Computed values

erbium vanadium oxide Er$_{2}$V$_{2}$O$_{7}$ [No. 227] by r2SCAN+U -> cell volume per atom 11 Å³/atom
barium strontium arsenide BaSr$_{2}$As$_{2}$ [No. 164] by r2SCAN+rVV10 -> cell volume per atom 36 Å³/atom
α-iron(III) oxide-hydroxide by r2SCAN+U -> cell volume per atom 9 Å³/atom; vs experimental value: volume = 8.63 Å³/atom (273 K, diffraction)
Zr2InC MAX phase [P63/mmc] by r2SCAN -> cell volume per atom 18 Å³/atom